Calculated properties

* TaW2N3 (P63mc): DFT-r2SCAN mean density of states in a window of roughly ±0.4 eV centred on EF 0.652 states/eV per atom
* monoclinic Mg₃Zn₃S₂Te₃Se (Cm), +1% uniaxial strain along [010]: DFT-r2SCAN calculated bandgap energy 2.08 eV
* tetragonal ZrCuAl₂ (P4/mmm): SCAN mean density of states in a window of roughly ±0.2 eV centred on EF 0.380 states/eV per atom, mean Fermi speed 5.699 10⁵ m/s
* hcp gold (P6₃/mmc), -0.5% uniaxial strain along [11-20]: OFR2 (remark: doubtful: the k-mesh, or the interpolation on it, may be too coarse) E(ε) − E(0) 0.203 meV atom⁻¹, uniaxial stress (tension positive) -0.777 GPa
* BaSrPt2Ga2Sn4 (Amm2): DFT-HSE06 lowest zone-center optical phonon frequency (negative if imaginary) 57.94 cm-1
* tetragonal Ti₃TaIn₂ (P4/mmm): HISS calculated bandgap energy 0.00 eV
* orthorhombic Cs₂GeP₂ (Ibam), -2.4% biaxial strain in the (100) plane: DFT-r2SCAN V/N 33.7 Å³/atom
* hexagonal magnesium dicarbide (P6/mmm), on the lattice of MgB2: DFT-r2SCAN calculated bandgap energy 0.00 eV
* BaMnGe (P4/nmm), -2% biaxial strain in the (100) plane: r2SCAN+rVV10 mean density of states in a window of roughly ±0.2 eV centred on EF 0.575 states/eV per atom, spin polarization P close to the Fermi level -1.83 %, maximum site-projected spin moment 4.088 Bohr magnetons, E(ε) − E(0) 4.340 meV atom⁻¹, average in-plane stress (tensile positive) -1.157 GPa; vs lab value: unstrained BaMnGe (P4/nmm): ordered moment = 3.7 μB (powder, for Mn, neutron diffraction)
* hexagonal Ag₃In₂Ge (P6/mmm): DFT-PBEsol mean density of states in a window of roughly ±0.2 eV centred on EF 0.438 states/eV per atom
* Mn3Si (Fm-3m), -3.6% uniaxial strain along [001], other dimensions held: vdW-DF-cx mean density of states in a window of roughly ±0.2 eV centred on EF 1.145 states/eV per atom, mean Fermi speed 1.760 10⁵ m/s, spin polarization P close to the Fermi level 51.27 %, maximum site-projected spin moment 1.863 Bohr magnetons; vs lab value: unstrained Mn3Si (DO3, Fm-3m): ordered moment = 1.7 μB (for Mn, B site, neutron diffraction)
* monoclinic InSbTe₄ (C2/m): optB88-vdW mean density of states in a window of roughly ±0.2 eV centred on EF 0.644 states/eV per atom
* Ca2AgPtIn4 (Amm2): SG4 V/N 22.8 Å³/atom
* rhombohedral Ag₂ZrCl₆ (R-3), -2% biaxial strain in the (0001) plane: PET-MAD-S 1.6+D3(BJ) (machine-learned potential) E(ε) − E(0) 2.285 meV atom⁻¹, average in-plane stress (tensile positive) -0.766 GPa
* HfNbO4 (I-4m2): DFT-r2SCAN V/N 13.6 Å³/atom
* hexagonal LuInS₂ (P6₃/mmc): DFT-HSE06 ρ 5.928 g cm⁻³, nearest-neighbor distance averaged over all atoms 2.823 Å, lattice parameter a 3.896 Å, cell parameter along the c axis 15.08 Å, average distance from the Lu site to its 6 nearest neighbors 2.696 Å
* In3AlP2Sb2 (Pmm2), on the lattice of In3AlAs2Sb2: DFT-r2SCAN lowest zone-center optical phonon frequency (negative if imaginary) 40.83 cm-1
* AgHgBiF6 (P3): DD-RSH-CAM calculated bandgap energy 5.94 eV
* tetragonal Fr₂LuAgI₅Br (I4mm): r2SCAN+SOC electron band mass 0.25 m₀
* monoclinic Hf₂Mo (C2/m): vdW-DF-cx mean density of states in a window of roughly ±0.2 eV centred on EF 1.416 states/eV per atom, mean Fermi speed 3.264 10⁵ m/s
* orthorhombic Nb₁₁Os (Immm): DFT-r2SCAN lowest zone-center optical phonon frequency (negative if imaginary) 112.8 cm-1
* orthorhombic SrSn₄Se₂S₃ (Immm), on the lattice of SrPb4Se2S3: DFT-r2SCAN (remark: doubtful) direction-averaged optical dielectric constant 16.79, long-wavelength refractive index n∞ averaged over polarisation directions 4.098
* CoPdAg2In (P3m1): r2SCAN+rVV10 V/N 17.9 Å³/atom
* Zr3Ti3CuSe2 (P-62m): HISS calculated bandgap energy 0.00 eV
* rhombohedral indium gallium zinc oxide (R3m), -1.5% uniaxial strain along [11-20]: optB88-vdW V/N 12.2 Å³/atom
* Sc4IrAg3 (P4/mmm): PET-OMat-S (machine-learned potential) K0 93 GPa
* monoclinic Sr₂PN (Cm): DFT-r2SCAN enthalpy of formation -0.74 eV per atom
* tetragonal B₂AsN (P-4m2), +1.5% biaxial strain in the (001) plane: DFT (LDA) V/N 9.5 Å³/atom
* tetragonal Mg₄LaGa₃ (P4/mmm): DFT-PBEsol second-order elastic constant C33 99.69 GPa, second-order elastic constant C44 39.79 GPa, νH 0.226, longitudinal wave velocity of the polycrystalline aggregate 4.923 km s⁻¹, aggregate shear-wave velocity VS 2.928 km s⁻¹, elastic Debye temperature θD 343.7 K
* tetragonal ZrNi₂Si₂ (I4/mmm): DFT-r2SCAN ρ 6.484 g cm⁻³, nearest-neighbor distance averaged over all atoms 2.381 Å, lattice parameter a 3.751 Å, cell parameter along the c axis 9.642 Å, average distance from the Zr site to its 16 nearest neighbors 2.975 Å; vs lab value: a = 3.75, c = 9.68 Å (diffraction)
* cubic BaRuIn₃ (Pm-3m): SevenNet-0 (machine-learned potential) (remark: without LO-TO splitting) ω_max(Γ) 217 cm-1
* orthorhombic HfCu (Cmme): DFT-r2SCAN lattice parameter a 4.601 Å, b 4.609 Å, cell parameter along the c axis 6.293 Å, ρ 12.05 g cm⁻³, nearest-neighbor distance averaged over all atoms 2.685 Å, avg. distance from Cu to its 9 NNs 2.697 Å